Compound & Space group & Functional & Formation energy [eV atom⁻¹] & experimental value \\
\hline
NaCl-type CeTe & - & r2SCAN+rVV10 & -1.69 & formation enthalpy = -336 kJ/mol, or -1.74 eV/atom (calorimetry) \\
Ti₄SnO₁₀ & P-1 & hybrid DFT (HSE06) & -2.86 & - \\
YPd2Zn9 & I41/amd & DFT (r2SCAN) & -0.39 & - \\
Fe₄Co₃Si₃ & R3m & DFT (r2SCAN) & -0.34 & - \\
Ba₂CoZr₃F₂₀ & P1 & PBE0 & -3.56 & - \\
Sr₄Cu₂O₇ & Cmmm & DFT (r2SCAN) & -2.08 & - \\
Sn(CO₃)₂ & Pa-3 & r2SCAN+rVV10 & -1.54 & - \\
BaPdGa₂Ge & I4mm & DFT (r2SCAN) & -0.63 & - \\
Ca₂Zn₁₅Al₂ & R-3m & DFT (r2SCAN) & -0.21 & - \\
Pd₈InAl₂ & C2/m & DFT (r2SCAN) & -0.62 & - \\
Ti₇VSi₈O₂₈ & C2 & r2SCAN+U & -3.10 & - \\
CaTe₃ & Cmcm & r2SCAN+rVV10 & -0.80 & - \\
Hf₅N₂ & C2/c & r2SCAN+rVV10 & -1.21 & - \\
Mn3N & P6322 & r2SCAN+rVV10 & -0.37 & Mn3N (phase not stated): formation enthalpy = -31.2 kcal/mol (298 K) \\
CaCuO₂ & P4/mmm & r2SCANh & -2.02 & - \\
Ca₇CuV₈O₁₆ & C2 & hybrid DFT (HSE06) & -2.60 & - \\
ZnGeTeO₆ & P4₂nm & DFT (r2SCAN) & -1.43 & - \\
Eu₃HgO & Pm-3m & r2SCAN+rVV10 & -1.50 & - \\
Cd₂₄Be₇SnO₃₂ & Cm & hybrid DFT (HSE06) & -1.37 & - \\
FeGeAsO₆ & P-31c & hybrid DFT (HSE06) & -1.50 & - \\
NbAsO4 & Pnna & hybrid DFT (HSE06) & -2.04 & - \\
AcNbO₄ & Cmc2₁ & DFT (r2SCAN) & -3.42 & - \\
tetragonal ZrAl₃ & - & DFT (r2SCAN) & -0.53 & formation enthalpy = -0.5348 eV/atom (D023 tetragonal (tI16), 298 K, solution calorimetry in liquid Al) \\
Zr3NiC & Cmcm & DFT (r2SCAN) & -0.60 & - \\
CaAgBi₂ & I4/mmm & DFT (r2SCAN) & -0.42 & - \\
Tl2HgSiSe4 & I-42m & DFT (r2SCAN) & -0.48 & - \\
Ga2V4O9 & P-3c1 & DFT (r2SCAN) & -2.43 & - \\
Mg₁₆In₈AsP₇N₃₂ & Cm & r2SCANh & -0.83 & - \\
NdMnSi₂ & Cmcm & r2SCAN+rVV10 & -0.67 & - \\
Ti₂Pd₅Pt₅ & C2/m & DFT (r2SCAN) & -0.60 & - \\
Ba₂YCoO₅ & P2₁/c & hybrid DFT (HSE06) & -2.65 & - \\
Zr₆Pb₂O & P4/mnc & DFT (r2SCAN) & -0.77 & - \\